Calculated properties

crystal, symmetry, case, experiment, method, remark, result
YSc5In2N8, R3m, -, -, HSE03, -, theoretical maximum gap around the Fermi energy 1.497 eV; theoretical electronic gap between occupied and empty levels 1.497 eV
GeSe₂, I-42d, "neutral antisite Ge on the Se sublattice, 24-atom cell", "undoped GeSe2 (amorphous, glass): optical gap = 2.24 eV (approximate)", HSE06@PBE, -, theoretical maximum gap around the Fermi energy 1.664 eV; theoretical electronic gap between occupied and empty levels 1.664 eV
Ga₄Te₃Se, P-3m1, -, -, r²SCAN+D3(BJ), -, theoretical maximum gap around the Fermi energy 0.757 eV; theoretical electronic gap between occupied and empty levels 0.757 eV
GaAl₂BAs₄, Pm, "neutral As vacancy (site 2 of 4), 32-atom cell", -, PBE+D3, -, theoretical maximum gap around the Fermi energy 0.356 eV; theoretical electronic gap between occupied and empty levels 0.000 eV
Cd₂TeSe, C222, "neutral antisite Cd on the Te sublattice, under -3.6% of biaxial strain in the (110) plane ({100} on the underlying cubic axes), 32-atom cell", -, r2SCAN, -, theoretical maximum gap around the Fermi energy 1.016 eV; theoretical electronic gap between occupied and empty levels 1.016 eV
Mg₄S₃Te, P3m1, -, -, PBEsol, -, theoretical maximum gap around the Fermi energy 1.306 eV; theoretical electronic gap between occupied and empty levels 1.306 eV
HfZr₃O₈, Pmm2, "neutral O vacancy (site 3 of 6), 24-atom cell", -, HSE06@PBE, -, theoretical maximum gap around the Fermi energy 3.457 eV; theoretical electronic gap between occupied and empty levels 1.975 eV
B6As, R-3m, "Si substituting for As, 1 in 4", "undoped B6As (R-3m): band gap = 3.47 eV (0 K, photoluminescence at 8-294 K)", LDA, -, theoretical maximum gap around the Fermi energy 2.625 eV; theoretical electronic gap between occupied and empty levels 0.000 eV
Pb₂SSe, R-3m, -, "PbS0.5Se0.5 (alloy, Fm-3m): band gap = 0.33 eV (300 K)", HSE06, -, theoretical maximum gap around the Fermi energy 0.730 eV; theoretical electronic gap between occupied and empty levels 0.730 eV
SrMg₂Bi₂, P-3m1, "neutral antisite Mg on the Sr sublattice, 30-atom cell", -, HSE06@PBE, doubtful, theoretical maximum gap around the Fermi energy 0.716 eV
α-Cr₂O₃, -, "neutral Cu in an interstitial position, 40-atom cell", "undoped Cr2O3 (eskolaite, R-3c): band gap = 3.5 eV", PBEsol, -, theoretical maximum gap around the Fermi energy 1.197 eV; theoretical electronic gap between occupied and empty levels 0.000 eV
GeSb₂Se₄, R3m, "neutral Se vacancy (site 2 of 4), 28-atom cell", -, HSE06, "doubtful: the step to a band edge, which was taken from another method's bands, may not hold here", theoretical maximum gap around the Fermi energy 0.533 eV; theoretical electronic gap between occupied and empty levels 0.533 eV
alpha-LaS₂, P2₁/c, -, -, HSE06, -, theoretical maximum gap around the Fermi energy 1.157 eV; theoretical electronic gap between occupied and empty levels 1.157 eV
CaMgH4, P21/m, "neutral Ca-on-Mg antisite, 24-atom cell", -, r2SCAN, -, theoretical maximum gap around the Fermi energy 2.989 eV; theoretical electronic gap between occupied and empty levels 2.989 eV
Bi₂S₃, R-3m, -, "Bi2S3 (orthorhombic, Pnma): band gap = 1.25 eV", r²SCANh, -, theoretical maximum gap around the Fermi energy 1.440 eV; theoretical electronic gap between occupied and empty levels 1.440 eV
Ge₇Si, Amm2, "neutral H in an interstitial position, 32-atom cell", -, MS2, -, theoretical maximum gap around the Fermi energy 0.319 eV; theoretical electronic gap between occupied and empty levels 0.000 eV
CdZnO2, P3m1, -, -, PBE, -, theoretical maximum gap around the Fermi energy 0.366 eV; theoretical electronic gap between occupied and empty levels 0.080 eV
LiCuPO₄, P-1, -, -, PBEsol+D3, "doubtful: the moment doesn't fit the electron count, so bands are partly filled on this k-mesh", theoretical maximum gap around the Fermi energy 2.876 eV; theoretical electronic gap between occupied and empty levels 0.000 eV
CdZnSSe, Pmm2, "Al substituting for Zn, under +2% of biaxial strain in the (010) plane ({100} on the underlying tetragonal axes), 25% Al", "Cd0.5Zn0.5S0.5Se0.5 (wurtzite, P63mc): band gap = 2.45 eV (film, 300 K, optical transmission)", WC, -, theoretical maximum gap around the Fermi energy 0.693 eV; theoretical electronic gap between occupied and empty levels 0.000 eV
GeSiO4, P-421m, -, -, MS2, -, theoretical maximum gap around the Fermi energy 3.403 eV; theoretical electronic gap between occupied and empty levels 3.403 eV
Sc₂InAlO₆, R3, -, -, HSEsol, -, theoretical maximum gap around the Fermi energy 5.412 eV; theoretical electronic gap between occupied and empty levels 5.412 eV
rock-salt NaF, Fm-3m, "Ag substituting for Na, 1 in 16", undoped NaF (Fm-3m): band gap = 11.5 eV (approximate), PBEsol, -, theoretical maximum gap around the Fermi energy 3.158 eV; theoretical electronic gap between occupied and empty levels 3.158 eV
Mg2CdZnS4, R3m, "Cl substituting for S (next to 3 Mg and 1 Zn), 1 in 16", -, HSE06, -, theoretical maximum gap around the Fermi energy 2.203 eV; theoretical electronic gap between occupied and empty levels 0.000 eV
MgPbO2, P4mm, -, -, PBE+D3(BJ), -, theoretical maximum gap around the Fermi energy 1.658 eV; theoretical electronic gap between occupied and empty levels 1.658 eV
BaSr2Ti3O9, P-3m1, -, -, HSE06, -, theoretical maximum gap around the Fermi energy 3.232 eV; theoretical electronic gap between occupied and empty levels 3.232 eV
SnSi₅C₆, P3m1, "neutral antisite Si on the Sn sublattice, 48-atom cell", -, HSEsol, -, theoretical maximum gap around the Fermi energy 1.980 eV; theoretical electronic gap between occupied and empty levels 1.980 eV
2H-MoSe2, P63/mmc, under +3% of biaxial strain in the (0001) plane, "unstrained MoSe2 (2H, P63/mmc): band gap = 1.1 eV (indirect)", PBE+D3(BJ), -, theoretical maximum gap around the Fermi energy 0.650 eV; theoretical electronic gap between occupied and empty levels 0.650 eV
nitratine (NaNO3), R-3c, -, -, mBJ, -, theoretical maximum gap around the Fermi energy 5.232 eV; theoretical electronic gap between occupied and empty levels 5.232 eV
In3Ga2P4As, Cm, -, -, HSE06@PBE, -, theoretical maximum gap around the Fermi energy 1.210 eV; theoretical electronic gap between occupied and empty levels 1.210 eV
stishovite (SiO2), P42/mnm, "Ge substituting for Si, 1 in 8", "undoped SiO2 (P42/mnm): optical gap = 8.75 eV (single crystal, 290 K, optical absorption threshold)", HSE06@PBE, -, theoretical maximum gap around the Fermi energy 6.833 eV; theoretical electronic gap between occupied and empty levels 6.833 eV
Mg2SiO4, P-3m1, "F substituting for O (site 1 of 2), 1 in 24", "undoped Mg2SiO4 (forsterite, olivine, Pnma): band gap = 8.8 eV (approximate)", PBEsol, -, theoretical maximum gap around the Fermi energy 3.015 eV; theoretical electronic gap between occupied and empty levels 0.549 eV
MgZn2S2Se, P3m1, "neutral Se interstitial, 24-atom cell", -, HSE06@PBE, -, theoretical maximum gap around the Fermi energy 2.685 eV; theoretical electronic gap between occupied and empty levels 2.685 eV